Computed values

[LDA (VWN)] AlYLaZn [F-43m, no. 216]: computed electronic band gap = 0.00 eV
[r2SCAN] zircon-type HfSiO4, +1% uniaxial strain along [001]: computed electronic band gap = 5.98 eV; vs experiment: unstrained HfSiO4 (amorphous): band gap 6.0 eV
[PBEsol] FeRuP4 [P2/m, no. 10]: computed electronic band gap = 0.24 eV
[HSE06] SnBe2SiAs4 [I-4, no. 82], +1.6% biaxial strain in the (110) plane, other dimensions held: computed electronic band gap = 1.26 eV
[HSE06] GaIr3 [P4/mmm, no. 123]: computed electronic band gap = 0.00 eV
[HSE06] GeSe2O6 [P21/c], +1% biaxial strain in the (100) plane: computed electronic band gap = 5.78 eV; vs experiment: unstrained GeSe2O6 (P21/c): band gap 5.27 eV (powder, optical diffuse reflectance)
[HLE17] Cd2GeS4 [I-4, no. 82]: computed electronic band gap = 2.42 eV
[HSE06] Zr3TaCN3 [Pmm2, no. 25]: computed electronic band gap = 0.00 eV
[HSE06] CoNaO2 [P4/nmm, no. 129] (remark: not the ground state): computed electronic band gap = 2.71 eV
[B3LYP] SbSeBr [P2_1/m, no. 11]: computed electronic band gap = 1.99 eV; vs experiment: SbSeBr (SbSI type, Pnma): band gap 1.84 eV
[MS1] MgHg3S4 [P-43m, no. 215]: computed electronic band gap = 0.71 eV
[PBEsol] PtZr6Sb2 [P-62m, no. 189], +1.2% biaxial strain in the (11-20) plane: computed electronic band gap = 0.00 eV
[HSE06] Ge3Pb5 [P-43m]: computed electronic band gap = 0.00 eV
[revM06] Al2InP3 [P3m1, no. 156], +0.5% biaxial strain in the (0001) plane: computed electronic band gap = 3.31 eV
[r²SCANh] AlTe [R3m]: computed electronic band gap = 1.60 eV
[HISS] SiP [R3m, no. 160]: computed electronic band gap = 1.15 eV; vs experiment: SiP (Cmc21): band gap 1.71 eV
[HSE06] InCd2AgSe4 [I-42m, no. 121]: computed electronic band gap = 1.19 eV
[PBEsol] hexagonal perovskite NiBaO3, +2% biaxial strain in the (0001) plane: computed electronic band gap = 1.12 eV
[B1WC] Ga3InP3As [Amm2, no. 38], -1% uniaxial strain along [001]: computed electronic band gap = 1.80 eV
[HSE06] YScAg4 [C2/m], +1% biaxial strain in the (010) plane: computed electronic band gap = 0.00 eV
[HSE06] Zn3Be3Te4Se2 [P1, no. 1]: computed electronic band gap = 2.73 eV
[HSE06] LiLaSTe [R-3m, no. 166], +1.5% biaxial strain in the (10-10) plane, other dimensions held: computed electronic band gap = 2.86 eV
[HSE06] Nb4GeSiN2 [P-6m2, no. 187]: computed electronic band gap = 0.00 eV
[rVV10] BI3 [P6_3/m, no. 176], at 2 GPa: computed electronic band gap = 2.21 eV
[HSEsol] hexagonal Ga2S3, -1% biaxial strain in the (11-20) plane: computed electronic band gap = 2.89 eV; vs experiment: unstrained Ga2S3 (monoclinic, Cc): band gap 3.05 eV (single crystal, 300 K, thermoreflectance)
[GFN1-xTB (tight binding)] SiC [P4_2/mnm, no. 136], +1.6% biaxial strain in the (001) plane: computed electronic band gap = 2.96 eV; vs experiment: unstrained SiC (6-layer polytype, P63mc): band gap 3.02 eV (optical)
[HSE06] SnNiCa [P4/nmm, no. 129], on the lattice of CaNiGe: computed electronic band gap = 0.00 eV
[r²SCAN+D3(BJ)] GaBNAs [P-6m2, no. 187] (remark: doubtful: two programs disagree under rev-vdW-DF2): computed electronic band gap = 0.31 eV
[r²SCAN+D3(BJ)] ZnGaInO4 [R3m, no. 160]: computed electronic band gap = 1.80 eV; vs experiment: ZnGaInO4 (R-3m): band gap 3.5 eV (single crystal)
[HSE06] La2O3 [P4_2/mcm, no. 132]: computed electronic band gap = 2.55 eV; vs experiment: La2O3 (P-3m1): band gap 5.4 eV
[QSGW] Si2CN4 [Aea2, no. 41]: computed electronic band gap = 7.64 eV
[HSE06] zircon-type VYO4, +0.5% uniaxial strain along [001]: computed electronic band gap = 4.42 eV; vs experiment: unstrained VYO4 (zircon, I41/amd): band gap 3.8 eV (single crystal, optical absorption and reflectance)